We ran r²SCAN+rVV10 on La<sub>5</sub>PTe<sub>4</sub> (I4/mmm, #139) and found that its σ<sub>abs</sub>/V for a small spherical nanoparticle in water at λ = 400–700 nm is 12 μm²/μm³ and its σ<sub>abs</sub>/V for a small spherical nanoparticle in water at λ = 700–1350 nm is 23 μm²/μm³.
When Zr<sub>5</sub>Hf<sub>4</sub>Mg (P4/mmm, #123) is calculated with r²SCAN, the volume is 22.9 Å³ per atom.
When Al<sub>3</sub>CuY<sub>3</sub>Ge<sub>2</sub> (P-62m, #189) is calculated with r²SCAN, the σ<sub>abs</sub>/V for a small spherical nanoparticle in water at λ = 400–700 nm is 12 μm²/μm³ and the σ<sub>abs</sub>/V for a small spherical nanoparticle in water at λ = 700–1350 nm is 3.4 μm²/μm³.
When ZrSc<sub>2</sub>As<sub>2</sub> (P4/mbm, #127) is calculated with r²SCAN, the σ<sub>abs</sub>/V for a small spherical nanoparticle in water at λ = 400–700 nm is 13 μm²/μm³ and the σ<sub>abs</sub>/V for a small spherical nanoparticle in water at λ = 700–1350 nm is 6.5 μm²/μm³.
When AgBaP (I4<sub>1</sub>md, #109) is calculated with r²SCAN+rVV10 shifted to the HSE06 gap, the calculated offset of the absorption onset above the band gap is 0.16 eV, the direct absorption edge (α = 10 μm⁻¹) is 1.85 eV, the direct-transition absorption coefficient α(589 nm) is 23 per μm and the limiting efficiency of a 0.5-micrometre-thick solar cell based on the direct absorption spectrum is 23.8 %.
We ran r²SCAN on Pt<sub>2</sub>Ca<sub>2</sub>Sr (Cmc2<sub>1</sub>, #36) and found that its D(E<sub>F</sub>) with spin-orbit interaction is 0.23 per eV per atom.
We ran r²SCAN+rVV10 on ZrHf<sub>2</sub>Se<sub>6</sub> (C2/m, #12) and found that its electric field gradient V<sub>zz</sub> at Hf is -5.09 ×10²¹ V/m², its Hf-site field-gradient asymmetry parameter is 0.05, its modulus of the hafnium nuclear quadrupole coupling e²Qq/h is 415 MHz, its Hf NQR frequency ν<sub>NQR</sub> (highest line) is 88.9 MHz, its electric field gradient V<sub>zz</sub> at Zr is -2.04 ×10²¹ V/m² and its Zr-site field-gradient asymmetry parameter is 0.05.
We ran r²SCAN on AlZn<sub>3</sub>Ag<sub>4</sub>Ba<sub>2</sub> (P-4m2, #115) and found that its shortest Ag–Al distance is 2.68 angstrom, its shortest Ag–Zn distance is 2.68 angstrom and its shortest Ba–Ag distance is 3.50 angstrom.
When NiScSi (Pnma, #62) is calculated with r²SCAN, the enthalpy of formation is -0.91 eV per atom.
We ran HSE on IrNiS<sub>4</sub> (P2<sub>1</sub>/c, #14) and found that its calculated VBM–CBM gap is 0.77 eV.
We ran r²SCAN on Al<sub>3</sub>Au<sub>4</sub>MgLa<sub>2</sub> (P-4m2, #115) and found that its Al 3p electron count per atom (filled states) is 2.5 and its barycentre of the filled part of the Al 3p band referenced to the Fermi energy is -2.76 eV.
When IrNi<sub>4</sub>V (C2/m, #12) is calculated with r²SCAN, the V 3d electron count per atom (filled states) is 3.9, the barycentre of the filled part of the V 3d band referenced to the Fermi energy is -2.67 eV, the Ni 3d electron count per atom (filled states) is 8.8, the barycentre of the filled part of the Ni 3d band referenced to the Fermi energy is -2.26 eV, the Ir 5d electron count per atom (filled states) is 8.0 and the barycentre of the filled part of the Ir 5d band referenced to the Fermi energy is -4.04 eV.
When NaCaF3 (Pnma) is calculated with r²SCAN, the average QTAIM atomic volume of Na is 8.8 Å3, the average QTAIM atomic volume of Ca is 11.5 Å3 and the average QTAIM atomic volume of F is 17.0 Å3.
We ran r²SCAN+rVV10 on C<sub>4</sub>H<sub>12</sub>I<sub>5</sub>N (C2/c, #15) and found that its I 5p electron count per atom (filled states) is 5.1 and its band center ε_5p − E<sub>VBM</sub> of occupied I states is -1.51 eV.
We ran r²SCAN on Hg<sub>3</sub>AsS<sub>4</sub>Br (P6<sub>3</sub>mc, #186) and found that its calculated direct gap E<sub>g</sub>^dir is 2.01 eV and its calculated SOC-corrected band gap is 1.78 eV. Experimentally, Hg3AsS4Br (P63mc) has a band gap of 2.43 eV (optical absorption).
We ran r²SCAN on Y3NbRu4 (P4/mmm) and found that its shortest Nb–Ru distance is 2.75 angstrom and its shortest Y–Ru distance is 2.87 angstrom.